DFT results

## 6R-CaSi2
r2SCAN+D4 results
remark: doubtful: it includes the strain energy of another functional's geometry
E_f: -0.4 eV atom⁻¹
measured: formation enthalpy -113 kJ/mol (give or take 0.017, at 298 K, from vapour pressures by Knudsen effusion)

## Ag5PS4Cl2 in Amm2, +3.38% shear strain between [001] and [100]
GGA-PBEsol results
lowest zone-center optical phonon frequency (negative if imaginary): 23.98 1/cm
average electronic part of the relative permittivity: 7.000
mean long-wavelength refractive index: 2.646

## rock-salt SnP in Fm-3m
GGA-PBEsol results
E_f: -0.1 eV atom⁻¹

## ZnSnN2 in R3m, #160, biaxially strained by -2% in the (0001) plane
PET-OMAD-S (machine-learned potential) results
volume per atom: 13 Å³ per atom

## MgCd3Zn2Te6 in P3m1, +2% biaxial strain in the (0001) plane, other dimensions held
GGA-PBEsol results
remark: doubtful
strain energy E_s: 6.968 meV/atom

## ordered ZnSe0.5Te0.5 in P3m1, #156, at p = 8 GPa
GW (G0W0@LDA) results
calculated energy band gap: 1.5 eV
measured: ZnSe0.5Te0.5 (alloy, F-43m) at ambient pressure: band gap 2.3 eV

## TiTa4VC4 in C2/m, +2% biaxial strain in the (001) plane
GGA-PBEsol results
calculated energy band gap: 0.0 eV

## Nb3S5Te, ultrathin sheet
GGA-PBEsol results
DOS near E_F (about ±0.2 eV): 0.876 states/eV per atom

## MoTi2C2Si in P-6m2
PET-OMat-S (machine-learned potential) results
remark: without LO-TO splitting
top zone-centre optical mode: 659 1/cm

## BaMgF4 in R-3m, #166
GGA-PBEsol results
calculated energy band gap: 5.3 eV
measured: BaMgF4 (Cmc21): optical gap 9.5 eV (absorption onset from transmission and excitation spectra)

## BaNa2S2 in P-3m1, #164
GGA-PBEsol results
remark: without LO-TO splitting
top zone-centre optical mode: 220 1/cm

## rhombohedral BiFeO3 in R3c, +2.4% biaxial strain in the (0001) plane
GGA-PBEsol results
remark: doubtful
strain energy E_s: 12.43 meV/atom

## RbC8 in P6/mmm
GGA-PBEsol results
volume per atom: 13 Å³ per atom

## ordered InP0.25As0.75 in Pmm2, #25, biaxially strained by -1.2% in the (001) plane
GFN1-xTB (tight binding) results
volume per atom: 27 Å³ per atom

## Pb2HfNbO6 in P4/mmm, +0.75% biaxial strain in the (100) plane
CHGNet 0.3.0 (machine-learned potential) results
volume per atom: 14 Å³ per atom

## TlCu4Se3 in P4/mmm, -3% uniaxial strain along [001]
GGA-PBEsol results
volume per atom: 18 Å³ per atom